Computed values

Measurements on Mg2Ge (Fm-3m) find a smallest direct gap of 1.64 eV (antifluorite, E0 transition at k = 0, tentative assignment, electroreflectance).
Q: What does hybrid DFT (HSE06) give for antifluorite Mg2Ge?
A: The calculated E_g (direct) is 1.824 eV.

Task: estimate the DFT-PBEsol result for ordered In0.25Ga0.375Al0.375N [Pm, No. 6].
Answer: CBM effective mass 0.17 mₑ

Task: estimate the DFT (r2SCAN) result for ScBiMn2O6 [R3].
Answer: largest atomic spin magnetic moment 4.071 μB

Task: estimate the DFT (LDA) result for bcc Fe (+0.75% axial strain in the [110] direction) (remark: doubtful).
Answer: strain energy E_s 0.458 meV per atom

Q: What does DFT-PBEsol give for HfTa2C3 [I4/mmm] (+0.8% uniaxial strain along [100])?
A: The volume is 11.4 Å3/atom.

Task: estimate the SevenNet-0+D3(BJ) (machine-learned potential) result for ordered CuIn0.5Ga0.5O2 [Pmma, No. 51] (uniaxially strained by +4.5% along [001], zero transverse strain).
Answer: strain energy E_s 14.87 meV per atom and uniaxial stress (tension positive) 8.101 GPa

Q: What does HSE06@PBE give for a free-standing 2D crystal of S2 W1 (ε_yy = +2%, other strain components zero, y in-plane and ⊥ shortest lattice vector)?
A: The conduction band minimum below the vacuum level is 3.59 eV.

Q: What does DFT-PBE give for Fe4 Mn1 Pd11 [Cm, No. 8]?
A: The volume is 14.7 Å3/atom.

Q: What does DFT-PBE give for ordered Cd0.375Mg0.625S [P3m1, No. 156]?
A: The CBM effective mass is 0.24 mₑ.

Q: What does DFT-PBEsol give for Al2 Lu1 O6 Y1 [P-3m1, No. 164] (biaxially strained by -1.2% in the (0001) plane)?
A: The strain along the (0001) plane normal is 1.281 %.

Task: estimate the HSE06@PBE result for ordered CdTe0.75Se0.25 [P-43m, No. 215].
Answer: calculated E_g (direct) 1.417 eV

Q: What does DFT-PBEsol give for Hf1 Nb1 O6 Pb2 [P4/mmm, No. 123] (biaxially strained by +0.75% in the (100) plane)?
A: The volume is 13.7 Å3/atom.

Q: What does DFT-PBE give for NaTlIn2C2 [P-6m2]?
A: The volume is 20.8 Å3/atom.

Task: estimate the DFT (r2SCAN) result for Fe2 Ni2 Pt1 [R-3m, No. 166].
Answer: DOS near E_F (about ±0.2 eV) 0.811 states/eV per atom, spin polarisation in the vicinity of the Fermi level -64.85 % and largest atomic spin magnetic moment 3.009 μB

Task: estimate the DFT (LDA) result for luzonite-type In0.75Ga0.25As [P-43m, No. 215].
Answer: a-axis length 5.931 Å, density ρ 5.683 g cm⁻³ and mean nearest-neighbor separation 2.516 Å

Task: estimate the DFT (LDA) result for Au1 Li1 Sn1 Zn1 [F-43m, No. 216] (at a pressure of 6 GPa).
Answer: calculated band gap E_g 0.00 eV

Task: estimate the DFT (r2SCAN) result for Bi2 Ge2 Te5 [Cm, No. 8].
Answer: minimum first-shell distance around Bi 2.930 Å and distance from bismuth to the furthest atom in its first coordination sphere 3.431 Å

Q: What does BLYP give for ordered Mg0.25Zn0.75O [Pm, No. 6]?
A: The volume is 12.7 Å3/atom.

Q: What does DFT-PBE give for CuAu-ordered InGaSb2 [P-4m2]?
A: The volume is 33.2 Å3/atom.

Q: What does PW91 give for CrMn2GaN [P4/mmm] (P4/mmm order with 33% unlike pairs)?
A: The net magnetic moment μ is 0.42 Bohr magnetons per atom.

Measurements on Co1 Fe1 Ni1 (alloy, Fm-3m) find a bulk modulus of 177 GPa (from single-crystal sound velocities).
Q: What does SevenNet-l3i5 (machine-learned potential) give for Co1 Fe1 Ni1 [Imm2, No. 44]?
A: The bulk elastic modulus is 219 GPa.

Q: What does PET-OMat-S (machine-learned potential) give for Au1 Na3 [Fm-3m, No. 225]?
A: The bulk elastic modulus is 19 GPa.

Task: estimate the DFT (r2SCAN) result for ordered Hf0.5Zr0.5O2 [R-3m, No. 166] (at a pressure of 1.5 GPa).
Answer: calculated band gap E_g 3.99 eV

Task: estimate the SCAN result for Cr2 Ta1 [P63/mmc, No. 194].
Answer: calculated band gap E_g 0.00 eV